Cu2Sb-type MnAlGe (P4/nmm, No. 129) by PBEsol → volume 14.5 A^3/atom; vs expt.: volume 15.15 Å³/atom (diffraction)
AgAl5 (C2/m, No. 12) by PBE → volume 16.7 A^3/atom